crystal & space group & system & experiment & method & remark & result \\
\hline
K3Ta2NbO9 & P4/mmm, no. 123 & Cl-for-O substitution (Cl_O) (site 2 of 4), 1 out of 36 & - & AM05 & doubtful: it includes the strain energy of another functional's geometry & energy of substitution 3.0 eV \\
CoCu2 & I4/mmm, no. 139 & - & - & SevenNet-l3i5 (machine-learned potential) & - & G_VRH 52.46 GPa; aggregate Young's modulus Y (VRH) 144.0 GPa; elastic stiffness c11 297.1 GPa; elastic stiffness c12 85.08 GPa; elastic stiffness c13 161.9 GPa; elastic stiffness c33 295.8 GPa \\
cubic KBH4 & F-43m & - & KBH4 (P42/nmc): volume 12.01 Å³/atom (diffraction) & DFT-PBE & doubtful & V/N 12 Å3/atom \\
Ag3PS4 (silver thiophosphate) & Pmn2_1, no. 31 & (100) surface plane, 7.5 Å thick film & - & DFT-PBEsol & - & ionization potential (IP) 5.7 eV \\
ordered Hf0.5Ti0.5N & Pmmn, no. 59 & (010) surface plane, 6.6 Å thick film & - & r2SCAN+rVV10 & - & E_vac − E_F 2.4 eV \\
hcp hafnium & P6_3/mmc, no. 194 & neutral H interstitial (H_i), 36 atoms per supercell & - & vdW-DF-cx & - & N(E) within ~0.4 eV of E_F 0.873 states/eV per atom \\
ordered Hf0.75Zr0.25O2 & Pmm2, no. 25 & - & - & DFT (LDA) & - & unit cell dimension a 3.542 Å; lattice parameter b 7.083 Å; cell parameter along the c axis 5.089 Å \\
MgSiO3 (magnesium metasilicate) & C2/m, no. 12 & (001) surface plane, 5.6 Å thick film & bulk MgSiO3 (enstatite, Pbca): band gap 8.8 eV (300 K, normal-incidence specular reflectance) & DFT-PBE & - & calculated direct gap E_g,dir 2.784 eV \\
PbF4 & I4/mmm & sheet, 1 layer & - & HSE06@PBE & - & calculated direct gap E_g,dir 5.198 eV \\
TiMoC2 & R-3m, no. 166 & - & - & DFT-r2SCAN & - & N(E) within ~0.4 eV of E_F 0.332 states/eV per atom \\
SrPbTi2O6 & Fm-3m & - & - & DFT-r2SCAN & doubtful & average electron effective mass 0.65 mₑ \\
CsCl-type nickel monoaluminide & - & (110) surface plane, 10.2 Å thick film & work function 4.81 eV (CsCl structure (B2), (110) face, photoemission low-energy cutoff) & DFT-PBEsol & - & E_vac − E_F 5.0 eV \\
LiIn2 & P-3m1, no. 164 & (0001) surface plane, 14.4 Å thick film & - & PBE+D3(BJ) & doubtful: it includes the strain energy of another functional's geometry & γ_surf 0.8 J m⁻² \\
WGeSi & Cmcm & neutral Ge-on-Si antisite, 36-atom cell, from the pure elements & - & DFT-PBE & doubtful: it includes the strain energy of another functional's geometry & defect formation enthalpy ΔH_f 0.7 eV \\
B2SbAs & R3m, no. 160 & Ge-for-B substitution (Ge_B) (next to 3 As and 1 Sb), 1 out of 16 & - & DFT-r2SCAN & - & unit cell dimension a 3.608 Å; cell parameter along the c axis 35.10 Å; average of the 4 shortest interatomic distances from the doping site 2.442 Å; ΔV_atom/V_atom 3.385 % \\
AuGa & Pnma & (010) surface, 7.5 Å film & - & RPBE & - & E_vac − E_F 4.1 eV \\
HfZr3TiN5 & R3m, no. 160 & neutral N vacancy defect (Vac_N) (site 1 of 5), 40-atom cell, chemical potentials of the pure elements & - & PET-MAD-S 1.6 (machine-learned potential) & - & defect formation enthalpy ΔH_f 3.2 eV \\
hexagonal zinc sulfide & - & - & band gap 3.91 eV (2H, 2 K, gap at Gamma) & HSE06@PBE & - & calculated band gap 3.2 eV \\
CdSn3O4 & - & sheet & - & DFT-PBEsol & - & unit cell dimension a 4.203 Å; lattice parameter b 7.215 Å; z_max − z_min of the atomic positions 2.284 Å \\
Cu2Sb (dicopper antimonide) & P4/nmm, no. 129 & (001) surface plane, 6.1 Å thick film & - & r2SCAN+SOC & - & N(E) within ~0.2 eV of E_F 0.347 states/eV per atom \\
TaNb2C3 & Immm, no. 71 & +2% biaxial epitaxial strain on (001), i.e. {110} referred to the cubic parent cell & - & DFT-r2SCAN & - & N(E) within ~0.4 eV of E_F 0.341 states/eV per atom \\
Be2Cd3S4Te & I-4m2, no. 119 & - & - & PBE+D3(BJ) & - & calculated band gap 0.5 eV \\
MnP-type chromium phosphide & Pnma, no. 62 & (001) surface plane, 8.8 Å thick film & - & DFT-r2SCAN & doubtful: it includes the strain energy of another functional's geometry & γ_surf 2.4 J m⁻² \\
CoSO & P3m1, no. 156 & neutral S vacancy defect (Vac_S), 27-atom cell, chemical potentials of the pure elements & - & DFT-PBEsol & doubtful: it includes the strain energy of another functional's geometry & defect formation enthalpy ΔH_f 1.0 eV \\
ordered In0.5Ga0.5N & C2/m, no. 12 & - & - & DFT-PBE & - & unit cell dimension a 5.492 Å; lattice parameter b 3.179 Å; cell parameter along the c axis 5.519 Å; mass per unit volume 7.763 g/cm^3; mean NN distance 2.206 Å; avg. distance from In to its 6 NNs 2.322 Å \\
Be3Te2S & Cc, no. 9 & B-for-Be substitution (B_Be) (site 3 of 3), 1 out of 18 & - & DFT (LDA) & doubtful: it includes the strain energy of another functional's geometry & energy of substitution 3.1 eV \\
In2GaSb3 & Imm2 & (010) surface, 20.3 Å film & - & DFT-r2SCAN & - & EA 4.2 eV \\
ordered GaAs0.5Sb0.5 & P3m1, no. 156 & S-for-As substitution (S_As), 11.1% S substitution & - & DFT-r2SCAN & - & unit cell dimension a 4.184 Å; cell parameter along the c axis 6.835 Å; average of the 4 shortest interatomic distances from the doping site 2.532 Å; ΔV_atom/V_atom 0.391 % \\
HfN (hafnium nitride) & P6_3/mmc, no. 194 & neutral N vacancy defect (Vac_N), 36 atoms per supercell & - & DFT-PBE & - & N(E) within ~0.4 eV of E_F 0.261 states/eV per atom \\
Ag3Au2Bi & R32 & - & - & DFT-PBE & - & V/N 20 Å3/atom \\
InGa2N3 & Cmc21 & (110) surface, 9.9 Å film & - & HSE06@PBE & - & calculated direct gap E_g,dir 2.139 eV \\
2H-SnS2 & P-3m1 & sheet, 1 layer & - & PBE+D3(BJ) & - & cleavage energy 0.3 J m⁻² \\